Computed values

aluminium arsenide, (110) thin film, thickness ≈ 14 Å, Sb substituted for the outermost As
functional: DFT-PBEsol
ionization energy: 4.74 eV

Al2PAs in P-4m2, (100) facet, slab thickness = 13.9 Å
functional: PBE+D3
ionization energy: 5.43 eV

corundum-type gallium sesquioxide, (0001) facet, slab thickness = 6.8 Å
functional: HSE06@PBE
ionization energy: 8.41 eV

YSc4N5 in I4/m, (001) surface, 4.6 Å film
functional: DFT (r2SCAN)
ionization energy: 3.29 eV

rock-salt PbTe in Fm-3m, (110) surface, 9.2 Å film
functional: vdW-DF2
ionization energy: 4.80 eV
lab value: PbTe (Fm-3m): ionisation energy = 5 eV (photoemission threshold)

wurtzite zinc monoselenide, (10-10) facet, slab thickness = 14.0 Å
functional: DFT (LDA)
ionization energy: 5.87 eV
lab value: ZnSe (F-43m): ionisation energy = 6.76 eV

ZnCdMg2O4 in R-3m, (11-20) facet, slab thickness = 7.7 Å
functional: DFT-PBE
ionization energy: 4.61 eV

wurtzite CdTe in P63mc, (10-10) surface, 11.9 Å film
functional: HSE06@PBE
ionization energy: 5.66 eV
lab value: CdTe (F-43m): ionisation energy = 5.7 eV

GeSc2S4 in I-4m2, (100) surface, 5.2 Å film
functional: DFT-PBE
ionization energy: 4.96 eV

GaInSSe in R3m, nanosheet, number of layers: 1
functional: HSE06@PBE
remark: doubtful
ionization energy: 6.89 eV

rock salt magnesium monosulfide in Fm-3m, (001) facet, slab thickness = 5.2 Å
functional: RPBE+D3
ionization energy: 5.67 eV

diamond-cubic Ge in Fd-3m, (111) surface, 19.7 Å film, hydrogen-capped
functional: WC
ionization energy: 4.30 eV

tungsten(IV) telluride, nanosheet
functional: DFT-PBE
ionization energy: 4.64 eV

trimagnesium diphosphide in P-3m1, (11-20) facet, slab thickness = 6.2 Å
functional: vdW-DF-cx
ionization energy: 4.51 eV

GeSi2N4 in P21/m, (010) facet, slab thickness = 7.5 Å
functional: HSE06@PBE
ionization energy: 6.71 eV

Sb2Te3 in R-3m, sheet, 3 layers
functional: PBEsol+D3(BJ)
ionization energy: 4.63 eV

Al2GaP3 in Imm2, (010) facet, slab thickness = 5.8 Å
functional: DFT (LDA)
ionization energy: 5.63 eV

zinc blende gallium monophosphide in F-43m, (110) facet, slab thickness = 7.7 Å
functional: PBE+D3(BJ)
ionization energy: 5.33 eV
lab value: ionisation energy = 6.01 eV ((110) face)

AlAuTe2 in R3m, (11-20) facet, slab thickness = 8.9 Å
functional: DFT-PBEsol
ionization energy: 5.31 eV

In2GaSb3 in Imm2, (100) surface, 4.5 Å film
functional: AM05
ionization energy: 4.68 eV

α-SnSe in Pnma, sheet, 2 layers
functional: HSE06@PBE
ionization energy: 4.62 eV
lab value: SnSe (orthorhombic (GeS-type, Pnma)): ionisation energy = 4.92 eV ((100) face, XPS secondary cut-off)

dirubidium trisulfide in Cmc21, (100) facet, slab thickness = 11.0 Å
functional: DFT-PBEsol
ionization energy: 4.52 eV

In5NAs4 in R3m, (11-20) facet, slab thickness = 6.3 Å
functional: DFT-PBE
ionization energy: 4.87 eV

SnPbSTe in R3m, (11-20) facet, slab thickness = 6.6 Å
functional: DFT-PBE
ionization energy: 4.44 eV

GeSc2SeTe3 in Imm2, (010) facet, slab thickness = 8.8 Å
functional: DFT-PBE
ionization energy: 4.63 eV

PbSn3O4, neutral lead vacancy in a sheet, supercell size: 32 atoms
functional: r2SCAN+rVV10
remark: doubtful
ionization energy: 5.43 eV

aluminum(III) oxide in R3m, (11-20) facet, slab thickness = 9.1 Å
functional: HSE06@PBE
ionization energy: 7.99 eV

2H-tungsten(IV) sulfide in P63/mmc, nanosheet, layer count 3
functional: r2SCAN+D3(BJ)
ionization energy: 5.34 eV
lab value: WS2 (R3m): ionisation energy = 5.74 eV (film, 1 layer)

beta-GaS in P63/mmc, sheet, 3 layers
functional: HSE06@PBE
ionization energy: 6.24 eV
lab value: GaS (P63/mmc): ionisation energy = 6.5 eV

TaTlS3 in Pnma, (010) facet, slab thickness = 3.5 Å
functional: DFT-PBE
ionization energy: 6.37 eV

ZnMg3O4 in P3m1, (11-20) facet, slab thickness = 4.9 Å
functional: HSE06@PBE
ionization energy: 6.75 eV

indium(II) selenide in R3m, nanosheet, number of layers: 1
functional: PBEsol+D3(BJ)
ionization energy: 6.03 eV